Simulation summary

Compound  Symmetry  Case  observed  Method  Remark  Longitudinal wave speed cL in a polycrystal [km s⁻¹]  vt (polycrystal) [km s⁻¹]  Debye temperature from elastic wave velocities [K]
Ti  Fm-3m  -  Ti (P63/mmc): longitudinal speed of sound 6.33 km/s (polycrystal, 293 K); Ti (hcp, P63/mmc): Debye temperature 426 K (0 K, calorimetric); Ti (phase not stated): transverse speed of sound 3125 m/s, or 3.125 km/s (polycrystal, 293 K, isotropic, unbounded solid)  GFN1-xTB (tight binding)  -  7.366  3.768  476.7
Ba2PbSnO6  Fm-3m, no. 225  -  -  MACE-MPA-0+D3(BJ) (machine-learned potential)  -  5.427  3.055  408.3
ZnTaO3  Pm-3m, no. 221  -  -  SevenNet-0 (machine-learned potential)  -  5.930  2.727  391.3
rocksalt LaN  Fm-3m, no. 225  -  Debye temperature 300 K (B1, calorimetric, computed per mole of metal atoms only, low-temperature specific heat)  GGA-PBE  -  5.688  3.251  403.5
VCo2Pb  Fm-3m, no. 225  -  -  PET-OMat-S (machine-learned potential)  -  4.173  1.768  244.4
ScAuSn  F-43m  on the lattice of LuAuSn  -  PET-OMAD-S (machine-learned potential)  -  3.695  2.059  237.8
ScAs  Fm-3m  on the lattice of ScP  -  PET-OMAD-S (machine-learned potential)  -  6.129  3.317  420.2
B2 ScPt  Pm-3m, no. 221  -  Debye temperature 227 K (CsCl type, calorimetric, extrapolated to 0 K)  SevenNet-0 (machine-learned potential)  -  3.610  0.873  113.0
GaAlPSb  I-4m2  -  -  PET-OMAD-S (machine-learned potential)  -  5.015  2.794  320.1
LiCa2Tl  Fm-3m, no. 225  -  -  MACE-MPA-0 (machine-learned potential)  -  3.353  2.056  220.2
V6AlP  Pm-3, no. 200  -  -  SevenNet-l3i5 (machine-learned potential)  -  6.452  2.892  413.5
A15 Nb3Si  -  -  Debye temperature 310 K (A15)  PET-OMat-S (machine-learned potential)  -  5.757  2.771  361.8
cubic perovskite AgMgF3  Pm-3m, no. 221  -  -  SevenNet-l3i5 (machine-learned potential)  -  5.022  2.705  385.6
Mn3AsC  Pm-3m, no. 221  -  -  MACE-MPA-0 (machine-learned potential)  not the ground state  4.721  2.917  417.4
BaCa3  Fm-3m  -  -  GGA-PBEsol  -  3.329  1.887  176.9
L21 TiRu2Al  -  -  -  MACE-MPA-0 (machine-learned potential)  -  6.475  3.599  492.3
CsCdI3  Pm-3m  -  -  SevenNet-0 (machine-learned potential)  -  2.590  1.336  126.1
WNb  Pm-3m, no. 221  at 4 GPa  -  PET-OMat-S (machine-learned potential)  -  4.883  2.112  277.1
β-tin Si  I4_1/amd, no. 141  -  Si (Fd-3m): longitudinal speed of sound 9.04 km/s, transverse speed of sound 5.34 km/s; Si (diamond, Fd-3m): Debye temperature 658 K (below 4 K)  SCC-DFTB (tight binding)  -  9.562  5.426  704.4
fcc Ag  -  -  longitudinal speed of sound 3.65 km/s (isotropic), transverse speed of sound 1.61 km/s (polycrystal, 295 K), Debye temperature 225 K (fcc, bulk value)  EAM (force field)  -  3.707  1.688  220.0
B2 TiRu  Pm-3m, no. 221  -  -  MACE-MPA-0 (machine-learned potential)  -  6.580  3.465  472.3
cubic SnO2  Pa-3, no. 205  -  SnO2 (P42/mnm): transverse speed of sound 3.81 km/s, Debye temperature 570 K; SnO2 (rutile, P42/mnm): longitudinal speed of sound 6.91 km/s (polycrystal)  rigid-ion Morse (force field)  -  7.319  4.148  615.4
antiperovskite Ca3PbO  Pm-3m, no. 221  -  -  SevenNet-l3i5 (machine-learned potential)  -  4.629  2.602  302.0
W  Im-3m, no. 229  -  longitudinal speed of sound 5220 m/s (298 K, annealed), transverse speed of sound 2.89 km/s (ultrasonic), Debye temperature 310 K (approximate value)  GFN1-xTB (tight binding)  -  5.133  2.805  361.6